First-principles data

crystal  symmetry  system  theory  remark  result  experiment
ZrCrN2  P4/mmm, #123  -  MS2  -  calculated band-gap energy 0.0 eV  -
GaAgPtLi  F-43m, #216  -  DFT-PBEsol  -  average volume per atom 15 Å^3/atom  -
Pb2Pd3S2  R-3m, #166  [11-20] axis strained by +2%, remaining dimensions unchanged  DFT-PBEsol  -  E(ε) − E(0) 1.967 meV atom⁻¹; axial stress under uniaxial loading (tensile positive) 1.618 GPa  -
HfTi2SiO8  C2/m  -  SCAN  -  hole conductivity effective mass (directional harmonic mean) 2.303 mₑ  -
CuFe  R-3m, #166  -  LAK  -  density of states within about 0.2 eV of the Fermi energy 0.572 states/eV per atom; average vF 4.970 10⁵ m/s; DOS spin polarization near EF -55.79 %; max. atomic spin moment ms 2.900 Bohr magnetons  Fe0.5Cu0.5 (alloy, Fm-3m): ordered moment = 2.35 μB (for Fe, low-temperature saturation magnetization)
CdI2-type palladium ditelluride  -  -  PBE+D3(BJ)  -  formation energy from the elements -0.3 eV/atom  formation enthalpy = -75.75 kJ/mol (298.15 K, solution calorimetry)
wurtzite gallium mononitride  P63mc, #186  -  r2SCAN+D3(BJ)  -  bulk modulus 201 GPa  bulk modulus = 188 GPa (hexagonal)
Ir3Ge7-type trimolybdenum heptaantimonide  -  -  PET-OMat-S (machine-learned potential)  -  average volume per atom 23 Å^3/atom  -
TaVSe5  I4mm  -  DFT-PBEsol  -  average volume per atom 36 Å^3/atom  -
AlY2ScO6  R3, #146  -  DFT-PBEsol  doubtful  hole conductivity effective mass (directional harmonic mean) 1.808 mₑ  -
SrNa2SiS4  I-42m, #121  -  DFT-PBEsol  -  calculated band-gap energy 3.0 eV  SrNa2SiS4 (R3c): band gap = 3.87 eV (powder, 295 K, diffuse reflectance)
wurtzite aluminium antimonide  P63mc, #186  under biaxial strain of +2.4% in the (0001) plane  DFT-PBE  -  (0001) out-of-plane strain -0.994 %  -